DFT results

Calculations on monoclinic Sc2InGaO6 (scandium indium gallium oxide) (space group Cm) (ε_biax = +1.2% in the (001) plane) with PBEsol yield a longest distance from Ga to its first shell of neighbours of 2.319 Å and a strain normal to the (001) plane of -1.188 %.
Calculations on a sheet of GeSe (-0.8% uniaxial strain in its plane, at right angles to a shortest lattice vector) with optB88-vdW yield a uniaxial stress, positive in tension of -0.273 N/m.
Calculations on hexagonal PdSc2O3S (space group P-6m2) (in the unit cell of Sc2CuO3S) with PBE yield a density of states within about 0.2 eV of the Fermi level of 0.400 states/eV per atom.
Calculations on CdO (space group F-43m) (+1.5% biaxial strain in the (001) plane) with LAK (remark: doubtful: the differences between the cells may be largely numerical noise or rounding) yield an energy relative to the unstrained cell of 1.816 meV/atom.
With r2SCAN, we obtain for zinc-blende CdTe (space group F-43m) (under uniaxial strain of +1% in the [001] direction, other dimensions fixed) an energy relative to the unstrained cell of 0.364 meV/atom and a uniaxial stress, positive in tension of 0.510 GPa.
Calculations on orthorhombic Pb2HfTiO6 (lead hafnium titanium oxide) (space group Pmm2) with r2SCAN+rVV10 (remark: without LO-TO splitting) yield a highest zone-center phonon frequency of 737 cm⁻¹.
Experiment gives HfSiO4 (I41/amd) a volume of 10.73 Å³/atom (diffraction). Calculations on orthorhombic HfSiO4 (space group Ima2) with LDA yield a volume of 25 Å³ per atom.
With HSE06@PBE, we obtain for trigonal Bi3Te2Se (space group P3m1) (remark: doubtful: the step to a band edge, which was taken from another method's bands, may not hold here) a theoretical smallest direct gap of 0.399 eV.
Calculations on hexagonal HfSiC2 (space group P6_3mc) (ε_biax = -0.8% in the (0001) plane) with PBE yield an energy relative to the unstrained cell of 2.110 meV/atom and a mean in-plane stress, positive in tension of -2.702 GPa.
Calculations on rhombohedral CdZn5S6 (cadmium zinc sulfide) (space group R3m) (under uniaxial strain of -1% in the [0001] direction) with MACE-MPA-0 (machine-learned potential) yield a volume of 21 Å³ per atom.
With rev-vdW-DF2, we obtain for trigonal ReMoSe3Te (space group P3m1) (at 3 GPa) a lattice constant a of 3.353 Å, a lattice constant c of 12.60 Å, a density of 8.752 g/cm³, a mean distance to the nearest neighbour of 2.557 Å, a shortest distance from Se to its first shell of neighbours of 2.521 Å and a longest distance from Se to its first shell of neighbours of 2.534 Å.
With r2SCAN, we obtain for In3Li5O4 (space group Cm) (remark: doubtful) a density of states within about 0.4 eV of the Fermi level of 0.094 states/eV per atom.